The (010) face of Au₂SbSn₂ [No. 36] (slab thickness = 12.6 Å) was studied in HSE (remark: doubtful: it includes the strain energy of another functional's geometry), where its surface formation energy equals 0.5 J m-2.

A Fe_Si center in O₂Si [No. 122] (doped with 12.5% iron) was studied in r²SCAN+rVV10, where its total magnetic moment per cell equals 4 Bohr magnetons and its largest on-site spin moment equals 3.084 Bohr magnetons.

Within DD-r²SCANH, ordered PbS₀.₆₂₅Se₀.₃₇₅ [No. 6] is found to have a calculated width of the largest electronic gap close to EF of 0.896 eV and a calculated HOMO-LUMO energy gap ΔEHL of 0.896 eV.

The (112̄0) face of ScTe [No. 194] (slab thickness = 4.1 Å) was studied in HISS, where its DOS within ~0.4 eV of EF equals 0.538 states/eV per atom.

Within r²SCAN, a neutral V_Sr center (3-fold site) in OSb₂Sr₂Zn₂ [No. 194] (42-atom supercell, elemental reference states) is found to have a formation energy of 5.0 eV.

Within r²SCAN, a neutral V_B center in Al₂BGaP₄ [No. 156] (32-atom supercell, elemental reference states) (remark: doubtful: the cell, or its vacuum, may be too small for this result) is found to have a formation energy of 1.0 eV.

Co₂Ni₂Pt [No. 139] was studied in PET-OMat-S (machine-learned potential), where its formation enthalpy equals 0.0 eV/atom.

Ir₂ScZr [No. 123] was studied in DFT-LDA, where its DOS within ~0.4 eV of EF equals 0.627 states/eV per atom.

Within GGA-PBEsol, the (100) face of K₂NbO₄Rb [No. 121] (slab thickness = 8.9 Å) is found to have a surface formation energy of 0.5 J m-2.

Within r²SCAN, a Te_Se center in Cu₂InS₂Se [No. 9] (substitution level 1/6) is found to have a lattice parameter a of 6.812 angstrom, a lattice parameter b of 11.72 angstrom, a unit cell dimension c of 6.774 angstrom, an average distance from the dopant site to its 4 nearest neighbors of 2.595 angstrom and a change in average atomic volume of 1.244 %.

As measured, Pd2Ta (Immm) has a = 2.896, b = 3.79, c = 8.397 Å (diffraction, on the paper's own axes). Pd₂Ta [No. 71] was studied in r²SCAN, where its lattice parameter a equals 2.891 angstrom, its lattice parameter b equals 3.821 angstrom, its unit cell dimension c equals 8.443 angstrom, its crystal density equals 14.02 g/cc, its nearest-neighbor distance averaged over all atoms equals 2.771 angstrom and its smallest interatomic separation equals 2.771 angstrom.

A Sn_Si center in B20 NiSi [No. 198] (substitution level 1/16) was studied in GGA-PBEsol, where its DOS within ~0.4 eV of EF equals 0.372 states/eV per atom.

Within r²SCAN, Ag₃AuGa₃ [No. 38] is found to have a crystal density of 10.04 g/cc, a nearest-neighbor distance averaged over all atoms of 2.844 angstrom, a lattice parameter a of 4.026 angstrom, a lattice parameter b of 4.154 angstrom, a unit cell dimension c of 28.87 angstrom and an average distance between Ag and its 12 nearest neighbours of 2.903 angstrom.

Within HSEsol, a neutral V_S center in a sheet of Hf₃S₃Se₂Te (supercell size: 36 atoms) (remark: doubtful) is found to have an E_vac − E_VBM of 4.7 eV.

Within optB88-vdW, the (111) face of Ba₆PdSr₂ [No. 225] (slab thickness = 21.6 Å) (remark: doubtful: it includes the strain energy of another functional's geometry) is found to have a surface formation energy of 0.3 J m-2.

Within SG4, a neutral V_Cu center (site 4 of 4) in Cu₉Ga₂Zn [No. 123] (supercell size: 48 atoms) is found to have a DOS within ~0.4 eV of EF of 0.294 states/eV per atom.

A Zr_Cu center in orthorhombic CuO₂Sr (substitution level 1/8) was studied in HSE (remark: doubtful: the cells may differ in a second way, such as a distortion that only some of them made, so their differences needn't come from the stated change), where its ΔE_sub equals -6.0 eV.

Br₃Cs₂CuFr₂ [No. 65] was studied in r²SCAN, where its arithmetic mean of the Voigt and Reuss shear moduli equals 4.78 GPa, its Young's modulus E in the Hill approximation equals 12.44 GPa, its ΔH_mix relative to Fr₄CuBr₃ (Cmmm) and Cs₄CuBr₃ (Cmmm) equals 0.058 meV per atom, its Poisson's ratio (Voigt–Reuss–Hill average) equals 0.301, its longitudinal acoustic velocity (polycrystalline average) equals 2.008 km/s and its vt (polycrystal) equals 1.072 km/s.

An O_N center (site 1 of 3) in Al₅As₃BN₃ [No. 156] (substitution level 1/12) was studied in r²SCAN+rVV10, where its DOS within ~0.4 eV of EF equals 0.106 states/eV per atom.

Within r²SCAN, the (112̄0) face of AsInTeZn [No. 160] (slab thickness = 6.4 Å) is found to have an E_vac − E_VBM of 5.3 eV.

Cd₃HgO₆Zn₂ [No. 12] was studied in GGA-PBEsol (remark: doubtful: the cell and its end members may not have kept one structure), where its ΔH_mix relative to CdHgO₂ (R3̄m) and CdZnO₂ (R3̄m) equals 51.60 meV per atom.

Within HSE, the (100) face of BeS₂Zn [No. 33] (slab thickness = 6.2 Å) is found to have an E_vac − E_VBM of 6.9 eV.

A neutral V_Ni center in CoFe₂Ni [No. 187] (supercell size: 36 atoms) was studied in r²SCAN, where its DOS within ~0.4 eV of EF equals 0.913 states/eV per atom, its DOS spin polarization near EF equals -70.02 %, its total magnetic moment per cell equals 70.36 Bohr magnetons and its largest on-site spin moment equals 2.849 Bohr magnetons.

Within DFT-LDA, the (100) face of In₅Ti₂ [No. 127] (slab thickness = 9.9 Å) (remark: doubtful: it includes the strain energy of another functional's geometry) is found to have a surface formation energy of 1.4 J m-2.

A Sc_V center in MoSe₂Te₂V [No. 156] (substitution level 1/4) was studied in PET-OMat-S (machine-learned potential) (remark: doubtful: it includes the strain energy of another functional's geometry), where its ΔE_sub equals -0.9 eV.

CoHfInIr [No. 216] was studied in PBEsol+SOC, where its DOS within ~0.2 eV of EF equals 0.392 states/eV per atom, its largest on-site spin moment equals 0.948 Bohr magnetons and its max. abs. orbital moment on a single atom equals 0.032 Bohr magnetons.

The (110) face of FrI₃Zn [No. 36] (slab thickness = 14.5 Å) was studied in TASK, where its E_vac − E_VBM equals 5.9 eV.

Within HSE12s, C₅NbTa₃V [No. 160] is found to have a DOS within ~0.4 eV of EF of 0.308 states/eV per atom.

Within SG4, a Zr_Nb center in 1T-NbSe₂ (doped with 25% zirconium) is found to have a DOS within ~0.4 eV of EF of 0.550 states/eV per atom.

A W_Ta center in NiRhTaZn [No. 119] (substitution level 1/8) was studied in GGA-PBEsol (remark: doubtful: the average over energy may be far from the value at the Fermi level itself, and can even change the other way), where its DOS within ~0.4 eV of EF equals 0.570 states/eV per atom.

The (010) face of CuGaSe₃Zn [No. 8] (slab thickness = 4.0 Å) was studied in r²SCAN+rVV10 (remark: doubtful: it includes the strain energy of another functional's geometry), where its surface formation energy equals 0.4 J m-2.

The (001) face of SiTaZr [No. 139] (slab thickness = 7.3 Å) was studied in r²SCAN+SOC, where its surface formation energy equals 1.8 J m-2.